formula & space group & functional & result & measured \\
\hline
rhombohedral Sr$_2$PI & R-3m & r2SCAN+rVV10 & mass density 4.05 g/cm³; signed distance to the hull of all other phases (positive above) -75 meV per atom; atomization energy per atom 3.90 eV per atom & - \\
rhombohedral ScInSe$_2$ & R-3m & r2SCAN+rVV10 & mass density 5.27 g/cm³; signed distance to the hull of all other phases (positive above) 36 meV per atom; atomization energy per atom 4.43 eV per atom & - \\
tetragonal BeGa$_2$S$_4$ & I-42m & DFT-r2SCAN & volume per atom 19.3 Å³/atom & - \\
Ba2BiI & R-3m & DFT-HSE06 & computed smallest direct gap 1.47 eV & - \\
orthorhombic RhBi & Pnma & DFT-r2SCAN & formation energy -0.19 eV per atom & - \\
monoclinic CuIn$_2$Te$_3$I & Cm & r2SCAN+rVV10 & total magnetic moment per atom 0.00 μ_B/atom & - \\
orthorhombic Ag$_2$GeS$_3$ & Cmc2$_1$ & DFT-r2SCAN & computed band-gap energy 0.94 eV & band gap 2.04 eV (powder, UV-vis diffuse reflectance) \\
YInSe2 & R-3m & DFT-r2SCAN & ion-clamped dielectric constant (r²SCAN) 8.51 & - \\
monoclinic AgGa$_2$Te$_3$I & Cm & r2SCAN+rVV10 & mass density 5.53 g/cm³; signed distance to the hull of all other phases (positive above) 22 meV per atom; atomization energy per atom 2.96 eV per atom & - \\
ScInS2 & R-3m & r2SCAN+rVV10 & formation energy -1.51 eV per atom & - \\
rhombohedral Sr$_2$SbBr & R-3m & r2SCAN+rVV10 & total magnetic moment per atom 0.00 μ_B/atom & - \\
Sr2BiCl & R-3m & r2SCAN+rVV10 & mass density 5.03 g/cm³; signed distance to the hull of all other phases (positive above) 135 meV per atom; atomization energy per atom 3.66 eV per atom & - \\
tetragonal MgIn$_2$S$_4$ & I-42m & DFT-r2SCAN & formation energy -1.00 eV per atom & - \\
rhombohedral NaBiSe$_2$ & R-3m & r2SCAN+rVV10 & total magnetic moment per atom 0.00 μ_B/atom & - \\
BeIn2S4 & I-42m & r2SCAN, under hydrostatic pressure & B (hydrostatic compression) 48 GPa & - \\
Sr2SbCl & R-3m & DFT-HSE06 & computed band-gap energy 1.61 eV & - \\
vacancy-ordered double perovskite Rb$_2$TiCl$_6$ & Fm-3m & r2SCAN+rVV10 & K$_0$ 19 GPa & - \\
Zn2GeS4 & I-42m & DFT-r2SCAN & formation energy -0.73 eV per atom & - \\
orthorhombic Zn$_2$VN$_3$ & Cmc2$_1$ & DFT-r2SCAN & total magnetic moment per atom 0.00 μ_B/atom & - \\
vacancy-ordered double perovskite Rb$_2$TiBr$_6$ & - & DD-r2SCANH with spin-orbit coupling & computed band-gap energy 3.49 eV & - \\
rhombohedral TlYTe$_2$ & R-3m & r2SCAN+rVV10 & total magnetic moment per atom 0.00 μ_B/atom & - \\
B20 MnSi & P213 & DFT-r2SCAN & modulus of rigidity 106 GPa; Young's modulus E 268 GPa & - \\
vacancy-ordered double perovskite K2TiCl6 & Fm-3m & r2SCAN+rVV10 & K$_0$ 21 GPa & - \\
tetragonal BaAg$_2$Sn$_2$ & I4/mmm & DFT-r2SCAN & modulus of rigidity 19 GPa; Young's modulus E 50 GPa & - \\
Ca2AsBr & R-3m & r2SCAN+rVV10 & K$_0$ 37 GPa & - \\
rhombohedral Sr$_2$SbI & R-3m & DFT-HSE06 & computed smallest direct gap 2.01 eV & - \\
chalcopyrite AgAlS$_2$ & - & DFT-r2SCAN & total magnetic moment per atom 0.00 μ_B/atom & - \\
full-Heusler Co$_2$MnSi & - & DFT-r2SCAN & total magnetic moment per atom 1.25 μ_B/atom & saturation moment per atom 1.23 μB (L2_1 Heusler) \\
Rb2ZrBr6 & Fm-3m & r2SCAN+rVV10 & formation energy -1.86 eV per atom & - \\
rhombohedral Ba$_2$PCl & R-3m & r2SCAN+rVV10 & total magnetic moment per atom 0.00 μ_B/atom & - \\